| formula | symmetry | system | theory | atomic volume [Å³/atom] | measured |
|---|---|---|---|---|---|
| hexagonal SbBN2 | P-6m2 | - | r2SCAN+rVV10 | 11.7 | - |
| hexagonal CsCuCl3 | P63/mmc | pressurized to 1 GPa | PBE | 26.6 | CsCuCl3 (P6122) at ambient pressure: volume = 26.94 Å³/atom (diffraction) |
| monoclinic Co2Ni2GeSi3 | Pm | -1% isotropic strain within the (001) plane | PBE | 12.3 | - |
| tetragonal Ba2HgFeS4 | P4/mmm | +0.5% isotropic strain within the (110) plane | SevenNet-l3i5 (machine-learned potential) | 29.8 | - |
| orthorhombic TaNbCN | Pmm2 | - | PET-OMat-S (machine-learned potential) | 11.3 | - |
| PdAu | R-3m | -1% biaxial strain in the (0001) plane | EAM (force field) | 15.7 | - |
| NaTaO3 | R3c | - | LDA | 11.5 | NaTaO3 (Pnma): volume = 11.74 Å³/atom (diffraction) |
| hexagonal InGaSe2 | P-6m2 | - | rev-vdW-DF2 | 27.5 | - |
| orthorhombic CoB | Pnma | - | PET-OMat-S (machine-learned potential) | 7.8 | volume = 7.86 Å³/atom (diffraction) |
| TiTa8AlC6 | P-6m2 | - | PBEsol | 12.8 | - |
| CuO | P42/mmc | -2% uniaxial strain along [100] | PET-OMat-S (machine-learned potential) | 11.0 | unstrained CuO (C2/c): volume = 10.13 Å³/atom (diffraction) |
| orthorhombic GaAlO3 | Pmn21 | +1% isotropic strain within the (001) plane | PBEsol | 14.4 | - |
| Zn3S2Se | Cm | Imm2 order | LDA | 19.6 | - |
| trigonal Ta2TiC3 | P-3m1 | -2.4% axial strain in the [0001] direction | PBE | 10.8 | - |
| hexagonal Pt6GeSi2 | P-62m | - | PBE | 15.3 | - |
| trigonal V4CN3 | P3m1 | -1.5% axial strain in the [11-20] direction | r2SCAN | 10.8 | - |